According to r2SCAN+U, Rh2TeO6 (space group P42/mnm) has a calculated band gap Eg of 0.08 eV.
According to DFT (r2SCAN), Fe6Ni5Rh (space group Cmmm) has a calculated band gap Eg of 0.00 eV.
At the G0W0 with spin-orbit coupling level, KIrSe2 (space group P-3m1) shows a calculated band gap Eg of 1.81 eV.
According to hybrid DFT (HSE06), HfV2O6 (space group C2/m) has a calculated band gap Eg of 2.97 eV.
In the lab, Ag3AsS3 (R3c) shows an optical gap of 2.01 eV (with the transitions taken as indirect, at an unstated temperature, from a Tauc plot). According to hybrid DFT (HSE06), xanthoconite silver orthothioarsenite has a calculated band gap Eg of 2.71 eV.
In the lab, CuIn5Te8 (alloy, I-42m) shows a band gap of 0.94 eV (UV-vis absorption). At the hybrid DFT (HSE06) level, CuIn5Te8 (space group C2) shows a calculated band gap Eg of 0.97 eV.
According to hybrid DFT (HSE06), antiperovskite Na3OI has a calculated band gap Eg of 3.47 eV.
At the r2SCAN+rVV10 level, Sr6GaN5 (space group P63/mcm) shows a calculated band gap Eg of 0.43 eV.
According to hybrid DFT (HSE06), sodium orthotantalate (Na3TaO4) (space group P-43n) has a calculated band gap Eg of 5.26 eV.
At the G0W0 with spin-orbit coupling level, CdGa4Sb4S (space group R3m) shows a calculated band gap Eg of 0.53 eV.
According to hybrid DFT (HSE06), MgV8O20 (space group P-1) has a calculated band gap Eg of 1.58 eV.
At the DD-r2SCANH with spin-orbit coupling level, ordered Cd0.75Zn0.25S (space group P-43m) shows a calculated band gap Eg of 2.86 eV.
According to r2SCAN+U, K2Cu9CdV6O26 (space group Pm) has a calculated band gap Eg of 1.77 eV.
According to DFT (r2SCAN), Sc2Cu2In (space group P4/mbm) has a calculated band gap Eg of 0.00 eV.
According to r2SCAN+rVV10, Ba3BiBr2 (space group Immm) has a calculated band gap Eg of 0.00 eV.
At the DD-r2SCANH with spin-orbit coupling level, yttrium oxyselenide (Y2O2Se) (space group P-3m1) shows a calculated band gap Eg of 3.67 eV.
At the DFT (r2SCAN) level, CrAl7 (space group Fm-3m) shows a calculated band gap Eg of 0.00 eV.
According to r2SCAN+rVV10, NaInGe2O6 (space group C2/c) has a calculated band gap Eg of 3.26 eV.
According to DD-RSH-CAM with spin-orbit coupling, YInSe3 (space group R3m) has a calculated band gap Eg of 1.69 eV.
According to r2SCAN+U, Sc3VO6 (space group Ia-3) has a calculated band gap Eg of 1.76 eV.
According to an optimally tuned hybrid with spin-orbit coupling, BaGaF5 (space group P212121) has a calculated band gap Eg of 11.49 eV.
According to hybrid DFT (HSE06), orthorhombic YF3 (space group Pnma) has a calculated band gap Eg of 10.05 eV.
According to QSGW, ditin trioxide (Sn2O3) (space group R-3) has a calculated band gap Eg of 5.17 eV.
According to DD-r2SCANH with spin-orbit coupling, TaO(AsO4) (space group Pnma) has a calculated band gap Eg of 6.09 eV.